Calculated properties

Task: estimate the DD-RSH-CAM result for C5H5Br2N (Pca21, no. 29).
Answer: computed band gap 5.23 eV

Q: What does DFT-LDA give for rock-salt nickel(II) oxide (nonmagnetic calculation)?
A: The computed band gap is 0.00 eV.
Experiment gives NiO (Fm-3m) a band gap of 3.6 eV.

Task: estimate the HSE12s+SOC result for SrZn4Ge3 (P4/mmm, no. 123).
Answer: computed band gap 0.00 eV

Task: estimate the DFT (PBEsol) result for In4AlN3Sb2 (Imm2, no. 44).
Answer: computed band gap 0.00 eV

Q: What does hybrid DFT (HSE06) give for orthorhombic dichromium boride (+3.6% equibiaxial strain in (001))?
A: The computed band gap is 0.00 eV.
Experiment gives unstrained Cr2B (Fddd) a band gap of 0 eV (a metal, no gap).

Task: estimate the DFT-LDA result for Ti2TaRu3 (Cmmm, no. 65).
Answer: computed band gap 0.00 eV

Task: estimate the DFT (r2SCAN) result for Cu2Hf3Si4 (C2/m, no. 12).
Answer: computed band gap 0.00 eV

Task: estimate the DD-PBE0 result for PNO2F6 (C2/m, no. 12) (pressure: 1 GPa).
Answer: computed band gap 9.82 eV

Q: What does DSH give for PbMnWO6 (P312, no. 149) (fixed BaMnWO6 cell)?
A: The computed band gap is 2.59 eV.

Task: estimate the DFT (r2SCAN) result for Nb2Mo2CN3 (P3m1, no. 156) (pressure: 3 GPa).
Answer: computed band gap 0.00 eV

Q: What does mBJ give for ZrSeTe (I212121)?
A: The computed band gap is 1.40 eV.

Task: estimate the HSE06+D3(BJ) result for C6H2B2Cl2Se4 (P-1, no. 2) (-2% equibiaxial strain in (001)).
Answer: computed band gap 3.81 eV

Q: What does hybrid DFT (HSE06) give for SrAuSe2 (C2/m, no. 12)?
A: The computed band gap is 1.17 eV.

Task: estimate the N12 result for CaLaNi2Si4 (Amm2).
Answer: computed band gap 0.00 eV

Q: What does DD-RSH-CAM give for CsTaI6 (C2/m, no. 12)?
A: The computed band gap is 2.54 eV.

Task: estimate the rMS-RPBEl result for In5As2Sb3 (Imm2, no. 44).
Answer: computed band gap 0.00 eV
Experimentally, InAs0.4Sb0.6 (alloy, F-43m) has an optical gap of 0.1 eV (298 K, approximate composition of gap minimum; may be raised by Moss-Burstein shift, optical absorption).

Q: What does WC give for Pb2Hg3S2Te3 (Imm2) (at 6 GPa)?
A: The computed band gap is 0.00 eV.

Q: What does HSE12s give for LaHfPO6 (P312, no. 149) (fixed LaHfSbO6 cell)?
A: The computed band gap is 4.58 eV.

Task: estimate the r2SCAN+rVV10 result for NbW3Se5Te3 (P3m1) (+3% uniaxial strain along [0001]).
Answer: computed band gap 0.00 eV

Q: What does GW (G0W0@HSE06) give for MgGeTeO6 (P312, no. 149)?
A: The computed band gap is 6.25 eV.

Q: What does DFT (PBEsol) give for IrNi3Ag4 (R3m, no. 160)?
A: The computed band gap is 0.00 eV.

Q: What does hybrid DFT (HSE06) give for Ta8Ru3Zn (P4/mmm, no. 123)?
A: The computed band gap is 0.00 eV.

Q: What does mBEEF give for Ca2Co3As4 (P4mm, no. 99)?
A: The computed band gap is 0.00 eV.

Q: What does PBE0-1/3 give for Ca2As2O7 (P-1)?
A: The computed band gap is 7.17 eV.

Task: estimate the r2SCAN+rVV10 result for W2Mo2SeTe7 (Cm, no. 8) (+1% equibiaxial strain in (100)).
Answer: computed band gap 0.71 eV

Q: What does PBE0 give for Ba3In2O6 (I4/mmm)?
A: The computed band gap is 2.90 eV.
As measured, it has a band gap of 2.8 eV (tetragonal, powder).

Q: What does DFT-LDA give for hafnium diselenide (R-3m, no. 166)?
A: The computed band gap is 0.31 eV.
In experiments on HfSe2 (P-3m1), the band gap is 1.13 eV (n-type).

Q: What does N12 give for Ta3Ru4Zn (R-3m, no. 166) (fixed V3Ru4Zn cell)?
A: The computed band gap is 0.00 eV.

Q: What does DFT (r2SCAN) give for HfTi4N5 (Immm, no. 71) (under uniaxial strain of +1% in the [010] direction, other dimensions fixed)?
A: The computed band gap is 0.00 eV.

Q: What does hybrid DFT (HSE06) give for ZrV2C2 (Immm, no. 71)?
A: The computed band gap is 0.00 eV.

Task: estimate the HSEsol result for BaSrY2O5 (P-1, no. 2).
Answer: computed band gap 4.47 eV

Q: What does hybrid DFT (HSE06) give for magnesium germanium arsenide (I-42d, no. 122)?
A: The computed band gap is 1.54 eV.